| Compound | Space group | System | Theory | Remark | Result | measured |
|---|---|---|---|---|---|---|
| NbNi₂Si₂ | P4/mbm, #127 | - | r²SCAN | - | energy of formation -0.47 eV per atom | - |
| Cd₄SSe₂Te | Pmm2, #25 | - | r²SCAN+rVV10 | doubtful: it includes the strain energy of another functional's geometry | energy of formation -0.67 eV per atom | - |
| CaHf2Ir2 | Fmmm | - | HSE12s | - | density of states within about 0.4 eV of the Fermi level 0.515 states/eV per atom | - |
| Pd₃Si | C2/m, #12 | - | PBEsol | - | mean distance from the Pd site to its first shell of neighbours 2.659 Å | - |
| CsScSe₂ | P-3m1, #164 | - | PBEsol | - | theoretical band gap 1.22 eV | - |
| CdHg₄S₅ | I-4, #82 | - | r²SCAN | without LO-TO splitting | top optical phonon 280 cm⁻¹ | - |
| KSr₂Ca₃ | P4/mmm, #123 | - | PET-MAD-S 1.6 (machine-learned potential) | - | energy of formation 0.07 eV per atom | - |
| BaMoF₆ | R-3m, #166 | - | optB86b-vdW | - | largest spin moment on one atom 1.675 μB | - |
| Ti₆PdAg | Pm-3, #200 | - | r²SCAN | - | volume 16.4 Å³ per atom | - |
| La₆AsP₂Sb₃ | C2/m, #12 | - | r²SCAN | - | mean distance from As to its 6 nearest neighbours 3.115 Å; mean distance from P to its 6 nearest neighbours 3.081 Å | - |
| TaPSe | Immm, #71 | - | r²SCAN | - | bulk modulus 131 GPa | - |
| In₆GaP₄As₃ | R3m, #160 | - | PBEsol | - | energy of formation -0.21 eV per atom | - |
| Hf2Sn2Te5S3 | P1 | - | r²SCAN+D3(BJ) | - | mean distance from Te to its 3 nearest neighbours 2.972 Å | - |
| Fe2CoPd | C2/m | - | PET-OMat-S (machine-learned potential) | - | volume 12.7 Å³ per atom | - |
| VMnZn | I4mm, #107 | - | r²SCAN | - | density 7.627 g/cm³; mean distance to the nearest neighbour 2.443 Å; lattice constant a 2.966 Å; lattice constant c 8.476 Å; mean distance from the Zn site to its 14 nearest neighbours 2.726 Å | - |
| ScGeSbS₄ | R3m, #160 | - | r²SCAN+rVV10 | - | energy of formation -0.96 eV per atom | - |
| IrTaO₄ | I4₁md, #109 | - | HSE06 | - | bulk modulus 271 GPa | - |
| Mg2AgZnHg2 | C2/m | - | r²SCAN | - | density of states within about 0.4 eV of the Fermi level 0.267 states/eV per atom; highest zone-centre vibration of the computed cell 228.8 cm⁻¹ | - |
| Y₃Au₂Ga | P4/mmm, #123 | - | HSE03 | - | density of states within about 0.2 eV of the Fermi level 0.440 states/eV per atom | - |
| NbB | P2₁/m, #11 | - | MS-PBEl | - | volume 11.4 Å³ per atom | NbB (Cmcm): volume = 11.39 Å³/atom (diffraction) |
| Na₂CuAs | Cmcm, #63 | uniaxially strained by +1% along [001] | SevenNet-l3i5 (machine-learned potential) | - | energy relative to the unstrained cell 0.232 meV/atom; uniaxial stress, positive in tension 0.346 GPa | - |
| LiBrF4 | I-4 | - | PET-MAD-S 1.6 (machine-learned potential) | doubtful: it relaxed to a cell whose proportions differ from the given one's by over 8%; without LO-TO splitting | top optical phonon 533 cm⁻¹ | - |
| V₄PdSi₅ | P4/mmm, #123 | - | PBEsol | - | energy of formation -0.30 eV per atom | - |
| AgAlSO₅ | C2/c, #15 | - | r²SCAN | without LO-TO splitting | top optical phonon 1123 cm⁻¹ | - |
| AgCuIn₂Se₄ | I-4, #82 | at a pressure of 4 GPa | PET-OMAD-S+D3(BJ) (machine-learned potential) | without LO-TO splitting | top optical phonon 244 cm⁻¹ | - |
| SnGe4C | Imm2 | at 3 GPa | PBEsol | - | lowest optical phonon at the zone centre (negative if imaginary) 45.82 cm⁻¹ | - |
| CdCuOS | P4/nmm, #129 | biaxially strained by -0.75% in the (100) plane | PBEsol+DMFT | - | largest lasting moment of a d shell in the paramagnet 0.717 μB; largest instantaneous moment of a d shell 0.880 μB | - |
| Zn₂Pb₂SeS₃ | Pm, #6 | - | r²SCAN | - | volume 24.8 Å³ per atom | - |
| Cs₂SrCd₂S₄ | C2/m, #12 | - | PBEsol0 | - | theoretical smallest direct gap 3.512 eV | - |
| CsTl₂InCl₆ | R3, #146 | - | B3PW91 | - | volume 36.9 Å³ per atom | - |
| Sr2PtCoSi2 | P-4m2 | - | r²SCAN | - | energy of formation -0.62 eV per atom | - |
| Zn₂SbTe | P-6m2, #187 | - | r²SCAN+SOC | - | volume 23.1 Å³ per atom | - |